Computed values

barium metasilicate (Pbcm) by r2SCAN+rVV10, from the elastic constants → vL (polycrystal) 5.21 km s⁻¹, shear-wave speed in the polycrystal 3.00 km s⁻¹, Debye temperature θD calculated from elastic constants 405 K
beryllium boride BeB7 (C2/m) by r2SCAN+rVV10 → magnetic moment 0.0 μB/atom
Ba(OH)2 (Cc) by DFT (r2SCAN) → mean atomic volume 12 Å³ per atom; vs expt.: Ba(OH)2 (P21/c): volume = 12.65 Å³/atom (10 K, diffraction)
2H-AuAlO2 (P63/mmc) by hybrid DFT (HSE06) → computed smallest valence-to-conduction band separation at the same k-point 2.61 eV, ρ_calc 9.57 g/cm³, E_compound − E_competing phases 42 meV/atom
La2CoFeO6 (R-3) by r2SCAN+rVV10 → magnetic moment 0.5 μB/atom
LuBi2O4I (P4/mmm) by vdW-DF-cx → E_form -2.0 eV atom⁻¹
Li-Pd-Zn compound LiPd2Zn (Fm-3m), no spin by DFT (r2SCAN) → mean atomic volume 13 Å³ per atom
thorium titanium silicide ThTiSi (P4/nmm) by r2SCAN+rVV10 → mean atomic volume 22 Å³ per atom
magnesium uranium fluoride MgUF6 (R-3) by r2SCAN+rVV10 → ρ_calc 5.47 g/cm³, E_coh 5.55 eV atom⁻¹
barium lead fluoride BaPb2F6 (P-62c) by HSEsol → mean atomic volume 16 Å³ per atom
aluminum chromium vanadium oxide Al2CrV2O11 (Cm), element: Li by DFT (r2SCAN) → mean binding energy of lithium in the interstices 3.35 eV atom⁻¹, average lithium insertion voltage 3.35 V, volume expansion upon Li insertion -4.6 %, energy above competing phases after full Li insertion 58 meV/atom, V_avg for Li intercalation 3.35 V
dibismuth tetroxide (C2/c) by r2SCAN+rVV10 → elastic shear modulus 52 GPa, Young modulus 132 GPa